Simulation summary

| formula | space group | case | theory | result | experiment |
|---|---|---|---|---|---|
| ZnTe | F-43m | - | GW (G0W0@PBE) | calculated lowest direct bandgap 2.295 eV | band gap 2.26 eV |
| rhombohedral intermetallic CoAg2Cu | #160 | - | EAM (force field) | lowest zone-centre optic mode frequency (negative when imaginary) 58.48 cm-1 | - |
| B2 RbCl | - | -1.2% biaxial strain in the (110) plane | HSE06@PBE | calculated lowest direct bandgap 6.566 eV | unstrained RbCl (NaCl type, Fm-3m): band gap 8.2 eV |
| cubic intermetallic TiV2 | #227 | -0.75% uniaxial strain along [111] | PET-OMat-S (machine-learned potential) | E(ε) − E(0) -0.054 meV per atom; uniaxial tensile stress (negative in compression) 0.071 GPa | - |